DFT results

GGA-PBEsol run on AlIn2PSb2 in I-4m2, #119 finished: volume = 29.6 Å³/atom
PBE0 run on AlTlCu2Se4 in I-42m, #121 finished: volume = 23.6 Å³/atom
DFT-LDA run on SrS2 in I4/mcm, #140 finished: volume = 22.4 Å³/atom
GGA-PBEsol run on ScBrI2 in P21/m, #11 finished: volume = 37.6 Å³/atom
HISS run on La2PtPb3 in Imm2 finished: volume = 30.1 Å³/atom
r²SCAN+D3(BJ) run on solid hydrogen peroxide (HO), +2.4% biaxial strain in the (110) plane (remark: doubtful: two programs disagree under rVV10) finished: volume = 7.7 Å³/atom; vs expt.: unstrained HO (P41212): volume = 8.24 Å³/atom (diffraction)
HSE run on Ga6ZnIn in P4/mmm, #123 finished: volume = 19.2 Å³/atom
MACE-MPA-0 (machine-learned potential) run on NiVZrSi3 in Amm2, #38 finished: volume = 14.4 Å³/atom
PET-OMat-S (machine-learned potential) run on Y3Au2In in P4/mmm, -2% biaxial strain in the (100) plane finished: volume = 24.1 Å³/atom
GGA-PBEsol run on InPt2Zr in Pmmm, #47 finished: volume = 18.1 Å³/atom
MEAM (force field) run on B19 PtV in Pmma, #51, -0.8% uniaxial strain along [010] finished: volume = 14.0 Å³/atom; vs expt.: unstrained PtV (P4/mmm): volume = 14.08 Å³/atom (diffraction)
MACE-MPA-0 (machine-learned potential) run on Ti3WAl4 in C2 finished: volume = 15.7 Å³/atom